## t-platinum dibismuthide, gold incorporated on the platinum sublattice (Au<sub>Pt</sub>), 1 of 9 replaced
GGA-PBE results
remark: doubtful: the average over energy may be far from the value at the Fermi level itself, and can even change the other way
electronic DOS in a window of about ±0.4 eV centered on the Fermi energy: 0.441 states/eV per atom

## SnGe2N4 (Pm), neutral Ge vacancy (site 4 of 4), 28-atom cell
WC results
total magnetic moment per cell: 4 Bohr magnetons
maximum spin magnetic moment on a single atom: 0.823 Bohr magnetons

## tetragonal tin monoxide, nanosheet, 2-layer-thick film
LDA results
ionization energy: 4.5 eV
experiment: SnO (P4/nmm): ionisation energy = 4.65 eV (film, p-type, measured in air, photoelectron spectroscopy in air)

## KTlCl<sub>2</sub> (P-3m1)
PET-OMAD-S (machine-learned potential) results
volume per atom: 31 Å^3/atom

## 2H-niobium diselenide (P6<sub>3</sub>/mmc), nanosheet, 3-layer-thick film
r2SCAN+D3(BJ) results
WF: 5.8 eV
experiment: NbSe2 (P63/mmc): work function = 5.9 eV

## In (I4/mmm), (100) surface, 10.1 Å film
GGA-PBEsol results
WF: 3.9 eV
experiment: In (I4/mmm): work function = 4.09 eV (polycrystal, photoelectric effect)

## orthorhombic platinum monogermanide(010) slab, 7.4 Å slab
revPBE results
electronic DOS in a window of about ±0.2 eV centered on the Fermi energy: 0.424 states/eV per atom

## Hf<sub>4</sub>TiN<sub>5</sub> (R-3m), carbon incorporated on the nitrogen sublattice (C<sub>N</sub>) (site 3 of 3), 20% C doping
LDA results
electronic DOS in a window of about ±0.4 eV centered on the Fermi energy: 0.304 states/eV per atom

## Mg<sub>3</sub>SSe<sub>2</sub>(11-20) slab (P3m1), 8.3 Å slab
rSCAN results
electron affinity χ: 3.1 eV

## FeCo, (110) film, about 10 Å thick, with Ru for the outermost Co
WC results
WF: 5.1 eV

## Bi2O3 (P-421c), (001) surface, 11.1 Å film
GGA-PBEsol results
ionization energy: 6.6 eV

## Cd<sub>6</sub>Se<sub>5</sub>S (P31m)
Stillinger-Weber (force field) results
Hill shear modulus: 32.79 GPa
Hill-averaged Young's modulus: 81.98 GPa
energy relative to the composition-weighted average of CdSe and CdS in their P63mc forms: 1.849 meV/atom
Poisson's ratio (Voigt–Reuss–Hill average): 0.250
polycrystalline P-wave velocity: 4.190 km s⁻¹
aggregate shear-wave velocity V<sub>S</sub>: 2.418 km s⁻¹

## CsNaK<sub>2</sub>Cl<sub>4</sub> (Amm2)
r²SCAN results
electron effective mass m*: 0.48 m_0

## Sn3SSeTe (P3m1, #156), (11-20) facet, 6.4 Å film
GGA-PBEsol results
electron affinity χ: 4.1 eV

## CuPt-type InGaAs<sub>2</sub>, carbon incorporated on the arsenic sublattice (C<sub>As</sub>) (next to 1 Ga and 3 In), 1 of 14 replaced
GGA-PBEsol results
lattice parameter along the a axis: 4.093 Å
c: 20.13 Å
mean distance between the dopant and its 4 nearest neighbours: 2.137 Å
atomic volume change ΔΩ/Ω<sub>0</sub>: -4.559 %

## KCd4P3 (R-3m), neutral P-on-Cd antisite (3-fold site), under -3% of biaxial strain in the (0001) plane, 32-atom cell, from the pure elements
GGA-PBE results
remark: doubtful: it includes the strain energy of another functional's geometry
E<sub>form</sub>: 1.2 eV

## ZrSiS (P4/nmm), Sn substituting for Zr, under -2.4% of biaxial strain in the (001) plane, 1 in 8
PET-OMAD-S (machine-learned potential) results
energy of substitution: 5.0 eV

## Zn6Te2SSe3 (C2)
GGA-PBEsol results
formation energy per atom: -0.6 eV per atom

## HfRh<sub>3</sub> (Pm-3m), neutral hydrogen at an interstitial site (H<sub>i</sub>), 32-site supercell
WC results
electronic DOS in a window of about ±0.4 eV centered on the Fermi energy: 0.861 states/eV per atom

## monoclinic aluminum niobate(100) slab, 17.5 Å slab
HSE results
electron affinity χ: 4.0 eV

## Mn<sub>3</sub>Co<sub>3</sub>AsSb<sub>2</sub> (P-62m)
MACE-MPA-0 (machine-learned potential) results
formation energy per atom: -0.1 eV per atom

## sudburyite (palladium antimonide), (11-20) surface, 12.3 Å slab
GGA-PBEsol results
WF: 4.7 eV

## α-gallium oxide (R-3c), nitrogen incorporated on the oxygen sublattice (N<sub>O</sub>), 16.7% N doping
HSE06@PBE results
remark: doubtful
theoretical largest gap near E<sub>F</sub>: 1.846 eV
experiment: undoped Ga2O3 (α, corundum, R-3c): band gap = 5.1 eV

## silicon carbide (P6<sub>3</sub>/mmc)
GGA-PBEsol results
lattice parameter along the a axis: 2.855 Å
c: 4.739 Å
density: 3.981 g/cc
mean nearest-neighbor separation: 2.030 Å
shortest nearest-neighbor distance: 2.030 Å
experiment: SiC (6H, P63mc): density = 3210 kg/m³ (300 K)